compound & symmetry & system & method & remark & result & measured \\
\hline
Au₃PO₄ & P3̄m1 & - & r2SCAN+D3(BJ) & - & E_form -0.8 eV/atom & - \\
TlAu₂Sb & Pm & - & r2SCAN & - & E_form 0.0 eV/atom & - \\
BiFeB₂O₆ & R3̄ & - & PBEsol+SOC & not the ground state & total magnetic moment per atom 0.5 μ_B/atom & - \\
Ti2S & P63/mmc & - & PET-OMAD-S (machine-learned potential) & without LO-TO splitting & highest Γ-point phonon frequency 369 cm⁻¹ & - \\
Ga₂SeS₂ & Imm2 & - & r2SCAN & doubtful & static relative permittivity 9 & - \\
SrHgIn₂Ge & I4mm & - & rev-vdW-DF2 & - & DOS near EF (about ±0.2 eV) 0.325 states/eV per atom & - \\
LaAg₂Al₂ & I4/mmm & - & r2SCAN & - & volume per atom 22 Å^3/atom & - \\
MgPdO₃ & P6₃22 & - & HSE06 & doubtful & average electron effective mass 1.33 mₑ & - \\
Au₃AsSe₄ & P4̄3m & - & r2SCAN & - & volume per atom 26 Å^3/atom & - \\
CaMgSb & I4/mmm & - & PBEsol+D3 & - & E_form -0.8 eV/atom & - \\
CdTe & - & [110] axis strained by +1.6%, remaining dimensions unchanged & r2SCAN & without LO-TO splitting & highest Γ-point phonon frequency 133 cm⁻¹ & unstrained CdTe (F-43m): highest zone-centre phonon = 141 cm⁻¹ (Raman scattering) \\
Fe₂Ta₂Te₅Se & Pm & - & HSE06+D3(BJ) & - & volume per atom 24 Å^3/atom & - \\
CoNiAl4 & P4/mmm & - & HSE06 & doubtful & CoAl₂–NiAl₂ mixing energy (Fm3̄m endmembers as reference) -4.939 meV per atom & - \\
KAu₂SbSe₄ & I4̄2m & lattice parameters set to KAg₂SbSe₄ values & PBEsol & - & DOS near EF (about ±0.2 eV) 0.359 states/eV per atom & - \\
ScPt₂Ga & I4/mmm & - & PET-MAD-S 1.6 (machine-learned potential) & - & volume per atom 16 Å^3/atom & - \\
SnGe₆Si & P3m1 & - & r2SCAN & - & volume per atom 24 Å^3/atom & - \\